Calculated properties

- PbSn3O8 [Cmmm]: GGA-PBE Hill shear modulus 71.57 GPa, Hill Young's modulus EH 185.7 GPa
- Sc3Ga2N5 [I4/mmm], +2.4% biaxial strain in the (001) plane: GGA-PBE E_strain 12.05 meV atom⁻¹, average of the two in-plane principal stresses (tension taken as positive) 6.926 GPa
- NbWO4 [Cmmm], (001) plane strained biaxially by -0.8%: GGA-PBE distance from W to its farthest first-shell neighbor 2.050 Å, strain along the (001) plane normal 0.690 %
- BaSrTi2O6 [Fm-3m], +1% uniaxial strain along [110]: r²SCAN mean atomic volume 12 Å³/atom
- AgBiOTe [P4/nmm], [100]–[001] shear strain: +1.12%: GGA-PBEsol (remark: doubtful: the gap is so narrow that the bands may be crossed or inverted) computed Eg^dir 0.424 eV
- B1 InN: GGA-PBE mean atomic volume 13 Å³/atom [experimental value: InN (P63mc): volume 15.39 Å³/atom (diffraction)]
- Cd4SeTe3 [R3m]: PET-OMAD-S (machine-learned potential) ΔHf -0.4 eV/atom
- Ga6Al2P7As [P3m1], +1.5% biaxial strain in the (0001) plane: GGA-PBEsol electron effective mass m* 0.18 m_0
- ScTaO4 [P-4m2], at p = 10 GPa: DFT-LDA length of lattice vector a 3.411 Å, lattice parameter c 4.969 Å, theoretical density 8.329 g/cm3, ΔV/V -4.139 %
- Laves phase RbBi2, (001) plane strained biaxially by +2%: revPBE mean atomic volume 41 Å³/atom
- PdO2 [I41/amd]: GGA-PBE theoretical density 5.943 g/cm3, avg. NN distance rNN 1.987 Å, length of lattice vector a 3.979 Å, lattice parameter c 9.769 Å, shortest interatomic distance involving Pd 1.987 Å [experimental value: PdO2 (rutile, P42/mnm): density 7.44 g/cm³ (powder, pycnometric)]
- WMo3S6Se2 [Cm]: GFN1-xTB (tight binding) (remark: doubtful: it relaxed to a cell whose proportions differ from the given one's by over 8%) hole eff. mass (directional harmonic avg.) 0.896 m_0
- CoCuAl3 [I4mm], (001) biaxial strain, ε∥ = +2%, ε⊥ = 0: GGA-PBEsol avg. NN distance rNN 2.522 Å, shortest center-to-vertex distance in the Co coordination polyhedron 2.473 Å, distance from Co to its farthest first-shell neighbor 2.476 Å
- ScGe2TaO6 [Fm-3m], at p = 1.5 GPa: TPSS mean atomic volume 13 Å³/atom
- Sn2WMoS8 [Pmm2]: GGA-PBE (remark: doubtful: it includes the strain energy of another functional's geometry) ΔHf -0.3 eV/atom
- Ga3Al3NP5 [Cm]: GGA-PBE ΔHf -0.5 eV/atom
- Pb2TiTaO6 [P4/mmm], -0.8% uniaxial strain along [110]: SCAN (remark: doubtful) largest single-site spin moment (m_max) 0.535 μ_B
- WGa3 [I4/mmm]: PET-MAD-S 1.6 (machine-learned potential) mean atomic volume 15 Å³/atom
- Hf3Si3N8 [R3], +2.25% strain along the [0001] axis, no transverse cell relaxation: HSE06@PBE computed Eg^dir 3.981 eV
- InVS2Se2 [Cm], +0.75% uniaxial deformation along [001]: DFT-LDA net magnetic moment μ 0.3 μB per atom
- Li2CoSn [P-3m1]: GGA-PBE largest single-site spin moment (m_max) 0.660 μ_B
- AgAlPt3O8 [R3m], (0001) biaxial strain, ε∥ = +2%, ε⊥ = 0: MACE-MPA-0+D3(BJ) (machine-learned potential) E_strain 10.32 meV atom⁻¹, average of the two in-plane principal stresses (tension taken as positive) 6.684 GPa
- Al3GaO6 [Cm], (010) plane strained biaxially by -3%: PBE+D3(BJ) computed band gap 4.3 eV [experimental value: Al3GaO6 (alloy, R-3c): band gap 7.88 eV (film, XPS energy-loss onset)]
- BiAlO3 [R-3c]: r²SCAN computed band gap 2.9 eV